Simulation summary

PET-OMat-S+D3(BJ) (machine-learned potential) gives Se [P3221] an energy per atom referenced to the P3121 structure of 57.57 meV/atom.
optB86b-vdW predicts that Sn2Pb2CGe3 [Pmm2, No. 25] has a density of states within about 0.2 eV of the Fermi energy of 0.220 states/eV per atom.
GGA-PBEsol gives MoWSi2C4 [P3m1] a density of states within about 0.2 eV of the Fermi energy of 0.439 states/eV per atom.
HSE06+D3(BJ) gives ZrS2 [R-3m, No. 166] (at 2 gigapascals) (remark: without LO-TO splitting) a top zone-centre optical mode of 351 cm^-1. In experiments on ZrS2 (P-3m1) at ambient pressure, the highest zone-centre phonon is 335 cm⁻¹ (Raman at room temperature).
GGA-PBEsol gives Ti3Os [Immm, No. 71] (remark: without LO-TO splitting) a top zone-centre optical mode of 291 cm^-1.
PBEsol+SOC predicts that NiRhCu8 [P2/m] has a density of states within about 0.2 eV of the Fermi energy of 0.548 states/eV per atom.
r²SCAN gives Zr2TiNiSi4 [Pm, No. 6] a ΔHf of -0.6 eV per atom.
r²SCAN predicts that Ga7P5As2 [R3m, No. 160] has a min. optical phonon freq. at Γ (imag. as negative) of 42.83 cm^-1, a mean κ_lat (T = 300 K) of 38.95 W m-1 K-1, an in-plane (⊥ c) lattice thermal conductivity at 300 K of 44.36 W m-1 K-1, a κL along the c axis at 300 K of 28.15 W m-1 K-1 and a directionally averaged lattice thermal conductivity at 300 K without isotope scattering of 40.53 W m-1 K-1.
MACE-MPA-0 (machine-learned potential) predicts that KTlPdClBr3 [Pm, No. 6] has a transverse acoustic velocity vT in polycrystalline form of 1.092 km s⁻¹ and a ΘD (elastic) of 109.1 K.
r²SCAN predicts that Pt4NbW3 [I4/mmm] has a crystallographic density Dx of 19.11 g cm⁻³, a mean nearest-neighbour distance of 2.734 Å, a unit cell dimension a of 5.468 Å, a unit-cell parameter c of 8.280 Å and an avg. NN distance at the W site (12 neighbors) of 2.800 Å.
RS-DDH gives MgIn2GeN4 [I-42m] (-0.5% biaxial strain in the (100) plane) a calculated smallest valence-to-conduction band gap at the same k-point of 2.099 eV.
GGA-PBEsol predicts that Rb2AuAgSe2 [C2/m, No. 12] has a ΔHf of -0.7 eV per atom.
MACE-MPA-0+D3(BJ) (machine-learned potential) gives Ba3NiO4 [R-3c, No. 167] ([11-20] axis strained by +2.4%, remaining dimensions unchanged) a min. optical phonon freq. at Γ (imag. as negative) of 52.30 cm^-1.
GGA-PBEsol predicts that Ga3Al2N3P2 [R3m, No. 160] (remark: without LO-TO splitting) has a top zone-centre optical mode of 702 cm^-1.
r²SCAN predicts that Hf4MoPd [P4/mmm] (on the lattice of Ti4MoPd) has a density of states within about 0.2 eV of the Fermi energy of 0.873 states/eV per atom, a Drude plasma energy ħω_p averaged over directions of 5.287 eV, a Drude ħω_p (ab-plane component) of 5.685 eV, a Drude ħω_p (c-axis component) of 4.384 eV, a directionally averaged resistivity–mean free path product of 8.230 10⁻¹⁶ Ω m² and a resistivity–mean free path product in the basal plane of 7.017 10⁻¹⁶ Ω m².
GGA-PBEsol gives Sr4TiSnO8 [C2/m] a ΔHf of -2.8 eV per atom.
optB88-vdW gives Sc3NiAu2 [P4/mmm, No. 123] a cell volume per atom of 18 Å3/atom.
GGA-PBEsol gives Lu5ScWO12 [P1, No. 1] a ΔHf of -3.4 eV per atom.
r²SCAN gives Pd2NiSn4 [R-3m, No. 166] a calculated E_gap of 0.0 eV.
PET-MAD-S 1.6 (machine-learned potential) gives HfAuAl [P63/mmc] a B0 of 131 GPa.
GGA-PBEsol gives BaHfS3 [R-3c, No. 167] a min. optical phonon freq. at Γ (imag. as negative) of -28.54 cm^-1.
r²SCAN+rVV10 gives CaNiC2 [Amm2, No. 38] a ΔHf of -0.3 eV per atom.
PET-OMat-S (machine-learned potential) gives In2Ga4P3Sb3 [P3m1] a modulus of rigidity (Hill average) of 26.77 GPa, a Hill-averaged Young's modulus of 68.04 GPa, an elastic modulus C11 of 85.41 GPa, an elastic modulus C12 of 30.96 GPa, an elastic modulus C13 of 27.01 GPa and an elastic modulus C33 of 105.7 GPa.
HSE predicts that BaSr3O4 [Pm-3m, No. 221] (at 2 gigapascals) has a calculated E_gap of 3.8 eV.